[r²SCAN+rVV10 with independent particles and HSE06's gap, where absorption reaches 1 per μm] tetraindium tritelluride (In4Te3) (Pnnm), r2SCAN+rVV10 optimized structure: calculated optical (excitonic) gap = 0.51 eV [measured: band gap = 0.48 eV (In4Se3 type, orthorhombic, direct)]
[G0W0 and the Wannier-Mott model, for the lowest exciton, which may be dark or indirect] zinc-blende AlP (F-43m), on the r2SCAN structure (remark: estimated for the indirect exciton, with the direct one at 4.43 eV, and with the binding by the Wannier–Mott model): calculated optical (excitonic) gap = 2.62 eV [measured: band gap = 2.5 eV]